DFT results

formula; symmetry; functional; average volume per atom [A^3/atom]; experiment
tetragonal SrCa2LaCo; P4/mmm; r²SCAN; 36.6; -
C2H6N8O5; P-1; r2SCAN+rVV10; 9.2; volume 9.74 Å³/atom (173 K, diffraction)
orthorhombic Na4(AsO4)(OH); Pnma; r²SCAN; 12.3; -
tetragonal Ba2OSe; I-42d; r2SCAN+rVV10; 29.6; -
monoclinic Sr8ZnAl2; C2/m; r²SCAN; 39.9; -
Ni19Si12; C2; r²SCAN; 11.4; -
Tl2Zr(AsO4)2; P-3; r²SCAN; 18.0; -
ZrMnSn; P63/mmc; r²SCAN; 19.6; -
monoclinic CaPb2SnBr8; P2/m; r2SCAN+rVV10; 34.7; -
Pd7Pt; Fm-3m; r²SCAN; 15.0; -
orthorhombic Zr2Cu5Zn5; Pmmm; r²SCAN; 14.3; -
Hf6PtBi; Pm-3; r²SCAN; 20.8; -
CaLa8Co2; C2/m; r²SCAN; 32.6; -
LiMgCdF6; P42nm; r²SCAN; 11.8; -
MnFe2Ti3(PO4)6; P1; r2SCAN+U; 12.3; -
tetragonal Ag5AlF8; I-4; r²SCAN; 16.0; -
Ra3P4; Fdd2; r2SCAN+rVV10; 32.2; -
triclinic C13H15NO5; P-1; r2SCAN+rVV10; 8.4; -
monoclinic Mg3Au4Ga7; C2/m; r²SCAN; 18.1; -
Nb2MoZn; P4/mmm; r²SCAN; 16.4; -
CePaSe2; R-3m; r²SCAN; 25.8; -
monoclinic SrCa3Rh; Pm; r²SCAN; 35.1; -
monoclinic CsRbHfTe3; C2/c; r2SCAN+rVV10; 41.9; -
monoclinic RbKSiSe3; C2/m; r2SCAN+rVV10; 31.5; -
triclinic Ag4CuSe4; P1; r2SCAN+rVV10; 21.9; -
monoclinic RaSrYNbO6; C2/c; r²SCAN; 14.9; -
rhombohedral ThHfCo2H6; R-3m; r²SCAN; 9.2; -
orthorhombic CsEr3Se5; Pnma; r2SCAN+rVV10; 30.1; -
triclinic C26H48N2O4; P-1; r2SCAN+rVV10; 7.8; -
monoclinic Rb2Nd2HfS6; C2/m; r2SCAN+rVV10; 29.4; -
trigonal HgScNpO6; P312; r²SCAN; 13.9; -
orthorhombic Ag4AuIn; Cmmm; r²SCAN; 18.0; -